r²SCAN predicts that the C_N defect (site 3 of 3) in TaNb4N5 [P-6m2] (5% C substitution) has a density of states within about 0.4 eV of the Fermi level of 0.199 states/eV per atom.

SevenNet-0 (machine-learned potential) gives the (10-10) face of MoC [P63/mmc] (film 7.6 angstroms in thickness) a surface energy of 2.3 J/m².

GGA-PBE gives the P_S defect (next to 3 Mo) in WMoS4 [P-6m2] (25% P substitution) (remark: doubtful) a net spin moment of the cell of 0.046 μB and a largest spin moment on one atom of 0.028 μB.

PET-OMat-S (machine-learned potential) predicts that the (100) face of NbAs [I41md] (film 5.2 angstroms in thickness) (remark: doubtful: the cell's symmetry or starting geometry may have kept it from a lower structure) has a surface energy of 2.2 J/m².

GGA-PBE gives the (100) surface of Al5NP4 [Imm2] (5.6 Å film) an electron affinity of 4.9 eV.

r2SCAN+D3(BJ) gives the Cd_Ga defect in GaBP2 [R3m] (substituted fraction x = 1/7) a substitution energy of 2.0 eV.

GGA-PBE gives Sr2MgB2O6 [C2/m] a lattice constant a of 9.127 Å, a lattice constant b of 5.190 Å, a lattice constant c of 6.196 Å and a β of the conventional cell of 118.8 °. When Sr2MgB2O6 (C2/m) is measured, a = 9.046, b = 5.158, c = 6.103 Å (single crystal, 113 K, single-crystal X-ray diffraction, on the paper's own axes).

rev-vdW-DF2 gives an atomically thin sheet of Ni2P2As3F3 [Cm] (2-layer stack) (remark: doubtful) a work function of 4.8 eV.

GGA-PBE predicts that GeSiN2O [P21] has a volume of 13 Å³ per atom.

LDA predicts that the neutral V_N defect (next to 2 Sc and 4 Ti) in ScTiN2 [Pmmn] (32-atom simulation cell, with respect to the elemental phases) (remark: doubtful: it includes the strain energy of another functional's geometry) has a defect formation energy of 4.0 eV.

PBEsol+D3(BJ) gives an atomically thin sheet of PAsO4 [Pnma] (2-layer stack) a calculated smallest direct gap of 4.256 eV.

GGA-PBEsol gives the (101) face of LiMgN [P42/mmc] (film 11.5 angstroms in thickness) an ionization potential of 3.3 eV.

GGA-PBEsol gives the (0001) face of Mn3Sn [P63/mmc] (film 6.4 angstroms in thickness) a net moment of 1.5 μB per atom.

r2SCAN+rVV10 predicts that PtSSe [P3m1] (remark: doubtful: the average over energy may be far from the value at the Fermi level itself, and can even change the other way) has a density of states within about 0.4 eV of the Fermi level of 0.150 states/eV per atom.

GGA-PBEsol predicts that the (0001) face of hcp Ru (film 4.3 angstroms in thickness) has a surface energy of 2.9 J/m².

LDA predicts that Pd4SeO3 [I-42m] has a volume of 14 Å³ per atom.

GGA-PBE predicts that MgAg2 [Fd-3m] has a calculated band gap of 0.0 eV.

LDA predicts that YScCl2 [P2/m] (remark: doubtful: it includes the strain energy of another functional's geometry) has an energy of formation of -1.7 eV per atom.

MACE-MPA-0+D3(BJ) (machine-learned potential) predicts that YScInN3 [Imm2] (remark: without LO-TO splitting) has a top optical phonon of 527 cm⁻¹.

LDA predicts that CsCl-type RuAl has a volume of 13 Å³ per atom. Experimentally, it has a volume of 13.39 Å³/atom (diffraction).

GGA-PBE gives the (100) face of MnP-type ZrTe (film 3.7 angstroms in thickness) a surface energy of 1.2 J/m².

GGA-PBE gives ilmenite-type KSbO3 a lattice constant a of 5.480 Å and a lattice constant c of 18.59 Å. Experimentally, KSbO3 (R-3) has a = 5.361, c = 18.211 Å (diffraction).

r²SCAN predicts that the neutral V_P defect (site 3 of 5) in In4AlP5 [Cm] (calculated in a cell of 30 atoms) has a mean outward shift of the defect site's first shell of neighbours of -0.273 Å and a largest shift of a host atom of 0.417 Å.

GGA-PBEsol gives the (100) surface of WMo3 [C2/m] (13.3 Å film) (remark: doubtful) a density of states within about 0.2 eV of the Fermi level of 0.742 states/eV per atom.

GGA-PBEsol gives AlCu [P4/mmm] a lattice constant a of 2.835 Å, a lattice constant c of 3.236 Å, a density of 5.778 g/cm³, a mean distance to the nearest neighbour of 2.576 Å and a shortest distance between two atoms of 2.576 Å. In experiments on AlCu (η, C2/m), the density is 5.31 g/cm³.

GGA-PBE predicts that Ru2PSb [Pmn21] has a volume of 16 Å³ per atom.

PET-MAD-S 1.6 (machine-learned potential) predicts that cubic NbC has a shear modulus (Hill average) of 104.5 GPa, a Young's modulus (Hill average) of 269.5 GPa, an elastic constant C11 of 495.4 GPa, an elastic constant C12 of 72.00 GPa and an elastic constant C44 of 62.39 GPa. In experiments on it, the shear modulus is 200 GPa (cubic, 293 K), the Young's modulus is 580 GPa, the C11 is 620 GPa (rock salt, single crystal), the C12 is 200 GPa (rock salt, single crystal) and the C44 is 150 GPa (rock salt, single crystal).

LDA predicts that Ga substituting for Zn (3-fold site) in Zn2SnGeO6 [R3] (1 in 8) has a lattice constant a of 5.140 Å, a lattice constant c of 13.66 Å, a mean distance from the doped site to its 3 nearest neighbours of 1.931 Å and a change in volume per atom of 0.591 %.

GGA-PBEsol predicts that BaSrTiMnO6 [Pmmm] has a net moment of 0.3 μB per atom.

GGA-PBE predicts that the Bi_Hf defect in B1 HfN (substituted fraction x = 1/16) has a density of states within about 0.4 eV of the Fermi level of 0.302 states/eV per atom.

r²SCAN predicts that the (001) face of RuS2 [Pnnm] (film 9.0 angstroms in thickness) has a mean distance to the nearest neighbour of 2.218 Å, a distance between the film's outermost nuclei of 7.238 Å and a shortest distance between two atoms of 2.148 Å.

HSE06@PBE gives the (001) face of BaTeO3 [P21/m] (film 13.5 angstroms in thickness) a calculated smallest direct gap of 3.929 eV. In experiments on bulk BaTeO3 (P21/m), the smallest direct gap is 3.8 eV (powder, diffuse reflectance).